| compound | symmetry | method | result | experiment |
|---|---|---|---|---|
| cubic intermetallic La2MgAg | #225 | DFT-r2SCAN | largest atomic moment 0.13 μB; magnetisation 0.06 T; size of the spin polarisation at Fermi level 26 %; lead of parallel spins over the best other order 5 meV per magnetic atom | - |
| Rh2HfIn | Fm-3m | DFT-r2SCAN | largest atomic moment 0.22 μB; magnetisation 0.08 T; size of the spin polarisation at Fermi level 5 %; lead of parallel spins over the best other order 2.9 meV per magnetic atom | - |
| monoclinic Fr2MnO6Te | #12 | r²SCAN+U | largest atomic moment 2.60 μB; magnetisation 0.00 T; lead of parallel spins over the best other order -6 meV per magnetic atom | - |
| YFeS2 | I4122 | DFT-r2SCAN | largest atomic moment 2.90 μB; magnetisation 0.00 T | - |
| tetragonal intermetallic VFe3Ni4 | #139 | r²SCAN+rVV10 | largest atomic moment 3.08 μB; magnetisation 1.10 T; size of the spin polarisation at Fermi level 62 % | - |
| triclinic LiNi2F5 (lithium nickel fluoride) | #2 | DFT-PBE | largest atomic moment 1.63 μB; magnetisation 0.27 T; lead of parallel spins over the best other order -36 meV per magnetic atom | - |
| orthorhombic CrVO4 (chromium vanadium oxide) | #35 | r²SCAN+U | largest atomic moment 2.32 μB; magnetisation 0.00 T; lead of parallel spins over the best other order -11.5 meV per magnetic atom | CrVO4 (Cmcm): ordered moment = 2.1 μB (powder, for Cr, 4.2 K, low-resolution neutron diffraction) |
| tetragonal ScFeC (scandium iron carbide) | #131 | DFT-PBE | largest atomic moment 0.85 μB; magnetisation 0.00 T; size of the spin polarisation at Fermi level 0.0 %; lead of parallel spins over the best other order -27 meV per magnetic atom | - |
| EuAuSi | P63/mmc | DFT-r2SCAN | largest atomic moment 6.77 μB; magnetisation 0.00 T; size of the spin polarisation at Fermi level 0.0 %; lead of parallel spins over the best other order -5 meV per magnetic atom | - |
| tetragonal LaCoGe (lanthanum cobalt germanide) | #129 | DFT-r2SCAN | largest atomic moment 1.48 μB; magnetisation 0.00 T; size of the spin polarisation at Fermi level 0.0 % | - |
| orthorhombic intermetallic Mn4Co3Al | #38 | DFT-r2SCAN | largest atomic moment 3.36 μB; magnetisation 1.20 T; size of the spin polarisation at Fermi level 99 %; lead of parallel spins over the best other order -142 meV per magnetic atom | - |
| monoclinic Mn2FeO4 (manganese iron oxide) | #15 | DFT-r2SCAN | largest atomic moment 3.84 μB; magnetisation 0.61 T; lead of parallel spins over the best other order -177 meV per magnetic atom | Mn2FeO4 (spinel): saturation moment per atom = 0.221 μB |